{"formula": "L11 PtCu", "case": "+2% biaxial strain in (0001), no Poisson relaxation", "xc": "DFT (LDA)", "average DOS within approximately ±0.2 eV of the Fermi level [states/eV per atom]": 0.425, "avg. Fermi velocity vF [10⁵ m/s]": 7.292, "mean in-plane stress σ∥ (positive = tensile) [GPa]": 10.74}
{"formula": "ordered Sc0.5Al0.5N", "sg": "No. 12", "case": "+1.6% equibiaxial strain in (010)", "xc": "DFT-PBEsol", "computed Eg [eV]": 0.72}
{"formula": "InGaPSb", "sg": "Pmm2", "case": "+1.2% biaxial strain in the (100) plane", "xc": "SevenNet-l3i5+D3(BJ) (machine-learned potential)", "mean atomic volume [Å³/atom]": 27.3}
{"formula": "NaGaP2S7", "sg": "No. 5", "xc": "PET-OMat-S (machine-learned potential)", "lowest ω_opt(Γ) (< 0 if imaginary) [cm-1]": 25.50}
{"formula": "ZrPtS2Se2", "sg": "No. 12", "case": "+0.5% equibiaxial strain in (100)", "xc": "DFT (LDA)", "mean atomic volume [Å³/atom]": 20.2}
{"formula": "ZnBi2MnO6", "sg": "No. 146", "xc": "DFT (r2SCAN)", "net magnetization [μB/atom]": 0.30}
{"formula": "ordered AlP0.5As0.25Sb0.25", "sg": "No. 111", "xc": "DFT-PBEsol", "me* [m₀]": 0.20}
{"formula": "RuIr2", "sg": "Amm2", "xc": "DFT-PBE", "average DOS within approximately ±0.2 eV of the Fermi level [states/eV per atom]": 0.993}
{"formula": "AlNbC2", "sg": "P-6m2", "xc": "DFT-PBE", "average DOS within approximately ±0.2 eV of the Fermi level [states/eV per atom]": 0.297, "avg. Fermi velocity vF [10⁵ m/s]": 4.123}
{"formula": "Sn2SeTe", "sg": "P4/mmm", "xc": "DFT-PBEsol", "lowest ω_opt(Γ) (< 0 if imaginary) [cm-1]": -50.17}
{"formula": "SnSi2C3", "sg": "No. 119", "xc": "DFT (LDA)", "computed smallest direct gap [eV]": 1.900}
{"formula": "C-type lutetium disilicate", "case": "+2.4% [100] uniaxial strain", "measured": "unstrained Lu2Si2O7 (C2/m): optical gap = 7.15 eV (10 K, exciton peak in synchrotron VUV luminescence excitation)", "xc": "DFT (LDA)", "computed Eg [eV]": 4.39}
{"formula": "ordered InGa0.5Al0.5Se3", "sg": "No. 187", "xc": "RPBE+D3", "heat of formation [eV/atom]": -0.51}
{"formula": "Ti (titanium)", "sg": "No. 229", "xc": "DFT (r2SCAN)", "average DOS within approximately ±0.2 eV of the Fermi level [states/eV per atom]": 2.199, "avg. Fermi velocity vF [10⁵ m/s]": 2.967}
{"formula": "Ga3PAs2", "sg": "No. 36", "xc": "mBJ", "me* [m₀]": 0.19}
{"formula": "Pb3STe2", "sg": "No. 139", "case": "+2.4% [001] uniaxial strain", "xc": "DFT-PBEsol", "unit-cell edge length a [Å]": 4.443, "cell length c [Å]": 19.21, "density ρ [g/cm³]": 7.959, "mean nearest-neighbour (NN) spacing [Å]": 3.059, "minimum distance from Te to its nearest neighbors [Å]": 3.154, "longest center-to-vertex distance in the Te coordination polyhedron [Å]": 3.388}